When unstrained PbCsBr3 (Pnma) is measured, the hole mass is 0.26 m_e (angle-resolved photoelectron spectroscopy). According to AM05, cubic PbCsBr3 (-0.75% equibiaxial strain in (001)) has a directionally averaged hole effective mass (harmonic mean) of 0.150 m0, a ΔE vs. the undeformed cell of 0.835 meV atom⁻¹ and an average in-plane stress (σxx + σyy)/2 (tensile > 0) of -0.431 GPa.
At the r²SCAN level, hexagonal YAlO3 (space group P63/mmc) shows a directionally averaged hole effective mass (harmonic mean) of 1.222 m0.
At the GGA-PBE level, rhombohedral ZrZn3Cs2F12 (space group R-3m) (remark: doubtful) shows a directionally averaged hole effective mass (harmonic mean) of 1.438 m0.
According to GGA-PBE, cubic ZnSO4 (space group F-43m) (pressurized to 1.5 GPa) (remark: doubtful) has a directionally averaged hole effective mass (harmonic mean) of 6.037 m0.
According to LAK, trigonal AuKBr2 (space group P-3m1) has a directionally averaged hole effective mass (harmonic mean) of 1.149 m0.
According to DFT-LDA, trigonal PbAg2SbI (space group P3m1) (remark: doubtful: the gap is so narrow that the bands may be inverted) has a directionally averaged hole effective mass (harmonic mean) of 0.245 m0.
At the GGA-PBE level, ScIn2AlO6 (space group Cm) (-0.5% uniaxial strain along [100]) (remark: doubtful) shows a directionally averaged hole effective mass (harmonic mean) of 2.549 m0.
Measurements on CoTiSb (F-43m) find a hole mass of 0.59 m_e (half-Heusler C1b, single crystal, light holes, ARPES). According to LDA+U+SOC, half-Heusler CoTiSb has a directionally averaged hole effective mass (harmonic mean) of 0.815 m0.
According to GGA-PBEsol, tetragonal ZnCdCl4 (space group I-4) has a directionally averaged hole effective mass (harmonic mean) of 1.159 m0, a shear modulus (VRH average) of 4.23 GPa, a Young's modulus (Voigt–Reuss–Hill average) of 10.90 GPa, a C11 of 11.06 GPa and a C12 of 4.70 GPa.
According to PBE+D3(BJ), tetragonal Zn5S2Se3 (space group I-4m2) (+1.5% equibiaxial strain in (100)) has a directionally averaged hole effective mass (harmonic mean) of 0.281 m0, a ΔE vs. the undeformed cell of 3.147 meV atom⁻¹ and an average in-plane stress (σxx + σyy)/2 (tensile > 0) of 1.857 GPa.
At the r2SCAN+D3(BJ) level, monoclinic Zn2CdMgO4 (space group Pm) ([100], [010] shear strain component = +1.5%) shows a directionally averaged hole effective mass (harmonic mean) of 0.724 m0.
At the DFT-LDA level, monoclinic Al4B3P7 (space group Cm) (remark: doubtful) shows a directionally averaged hole effective mass (harmonic mean) of 0.453 m0.
According to GGA-PBE, monoclinic In2GeSiO7 (space group Cm) (+1.5% equibiaxial strain in (001)) (remark: doubtful) has a directionally averaged hole effective mass (harmonic mean) of 1.578 m0.
According to vdW-DF, rhombohedral GaAlInScO6 (space group R3) (-0.75% equibiaxial strain in (0001)) (remark: doubtful) has a directionally averaged hole effective mass (harmonic mean) of 2.551 m0.
At the GGA-PBEsol level, orthorhombic Al2Sc3N5 (space group Immm) ([100], [001] shear strain component = +1.5%) shows a directionally averaged hole effective mass (harmonic mean) of 0.409 m0, a ΔE vs. the undeformed cell of 0.811 meV atom⁻¹ and a tangential stress of 1.720 GPa.
At the r²SCAN level, rhombohedral SiGe (space group R3m) (+1% biaxial strain in (11-20), no Poisson relaxation) shows a directionally averaged hole effective mass (harmonic mean) of 0.139 m0.
At the GGA-PBEsol level, HfZrO4 (space group P-4m2) (+1% uniaxial strain along [110]) (remark: doubtful) shows a directionally averaged hole effective mass (harmonic mean) of 1.507 m0.
According to r²SCAN, trigonal Ti2ZrS6 (space group P-3m1) has a directionally averaged hole effective mass (harmonic mean) of 0.562 m0.
According to r²SCAN, monoclinic AlGa5As6 (space group Cm) (-1% equibiaxial strain in (001)) has a directionally averaged hole effective mass (harmonic mean) of 0.180 m0, a ΔE vs. the undeformed cell of 2.227 meV atom⁻¹ and an average in-plane stress (σxx + σyy)/2 (tensile > 0) of -1.507 GPa.
At the GGA-PBE level, orthorhombic WTiO5 (space group Pmc21) (remark: doubtful) shows a directionally averaged hole effective mass (harmonic mean) of 1.747 m0.
At the GGA-PBEsol level, rhombohedral Al3Sc4N7 (space group R-3m) (+2% biaxial strain in (0001), no Poisson relaxation) shows a directionally averaged hole effective mass (harmonic mean) of 0.436 m0, a ΔE vs. the undeformed cell of 13.59 meV atom⁻¹ and an average in-plane stress (σxx + σyy)/2 (tensile > 0) of 10.76 GPa.
According to r²SCAN, rhombohedral NiPt3Ti4Ge4 (space group R3m) (-1.5% equibiaxial strain in (0001)) has a directionally averaged hole effective mass (harmonic mean) of 0.737 m0, a ΔE vs. the undeformed cell of 7.692 meV atom⁻¹ and an average in-plane stress (σxx + σyy)/2 (tensile > 0) of -4.768 GPa.
At the r2SCAN+rVV10 level, a sheet of Pt2SnS2Te3Se (uniaxial ε = +1.2% along the shortest lattice translation) (remark: doubtful) shows a directionally averaged hole effective mass (harmonic mean) of 0.850 m0.
At the GGA-PBEsol level, monoclinic ScAlO3 (space group C2/m) (remark: doubtful) shows a directionally averaged hole effective mass (harmonic mean) of 2.181 m0.
According to GGA-PBE, a sheet of ZrHfS4 (+3% in-plane uniaxial strain perpendicular to the shortest lattice vector) has a directionally averaged hole effective mass (harmonic mean) of 0.261 m0, a ΔE vs. the undeformed cell of 7.663 meV atom⁻¹ and a uniaxial stress as force per unit width (positive for tension) of 2.122 N/m.
According to DFT-LDA, rock-salt CsF (pressurized to 2 GPa) has a directionally averaged hole effective mass (harmonic mean) of 1.594 m0.
According to LAK, orthorhombic MgNa2Se2 (space group Ibam) (+2.4% [001] uniaxial strain, lateral dimensions fixed) (remark: doubtful) has a directionally averaged hole effective mass (harmonic mean) of 0.731 m0.
At the rSCAN level, Pb2ZrTiO6 (space group P4/mmm) shows a directionally averaged hole effective mass (harmonic mean) of 0.489 m0.
At the r²SCAN level, monoclinic InYB2N4 (space group Cm) (remark: doubtful) shows a directionally averaged hole effective mass (harmonic mean) of 1.311 m0.
At the GGA-PBEsol level, cubic FeK3F6 (space group Fm-3m) (remark: doubtful) shows a directionally averaged hole effective mass (harmonic mean) of 3.228 m0.
According to r²SCAN, monoclinic GeHfO4 (space group P21/c) has a directionally averaged hole effective mass (harmonic mean) of 1.912 m0, a shear modulus (VRH average) of 119.7 GPa, a Young's modulus (Voigt–Reuss–Hill average) of 306.5 GPa, a Poisson's ratio (Voigt–Reuss–Hill average) of 0.281 and a longitudinal wave speed cL in a polycrystal of 6.991 km/s.
At the GGA-PBE level, monoclinic Al3Ga4InN8 (space group Cm) ([001] axis strained uniaxially by +3%) (remark: doubtful) shows a directionally averaged hole effective mass (harmonic mean) of 0.628 m0.